Calculated properties

At the PW91 level, dibarium nitride [R-3m] (at 2 GPa) shows a DOS near E<sub>F</sub> (about ±0.2 eV) of 0.669 states/eV per atom and an average band velocity magnitude at E<sub>F</sub> of 2.808 10⁵ m/s. At the vdW-DF-cx level, ordered MoS<sub>0.75</sub>Te<sub>1.25</sub> [Pm] (+3% biaxial strain in the (001) plane) shows a DOS near E<sub>F</sub> (about ±0.4 eV) of 0.403 states/eV per atom. At the SCAN level, L12 Ag<sub>3</sub>In (at 10 GPa) (remark: doubtful) shows a DOS near E<sub>F</sub> (about ±0.2 eV) of 0.255 states/eV per atom. At the LDA level, yttrium(III) oxide [P2<sub>1</sub>/m] (+1.5% biaxial strain in the (010) plane) shows a cell volume per atom of 13 Å^3/atom. Measurements on unstrained Y2O3 (Ia-3) find a volume of 14.81 Å³/atom (diffraction). At the PBEsol level, YGa<sub>2</sub>AlN<sub>4</sub> [P3m1] shows an average electron effective mass of 0.22 m_0. According to PET-MAD-S 1.6 (machine-learned potential), GaSn<sub>2</sub> [P2] has a ΔH<sub>f</sub> of 0.2 eV atom⁻¹. According to HSE03, VNbO4 [P-4m2] (on the lattice of LuNbO4) has a net magnetic moment μ of 0.3 μB/atom. At the PBEsol level, W<sub>2</sub>MoO<sub>9</sub> [P4/mmm] shows a DOS near E<sub>F</sub> (about ±0.4 eV) of 0.132 states/eV per atom.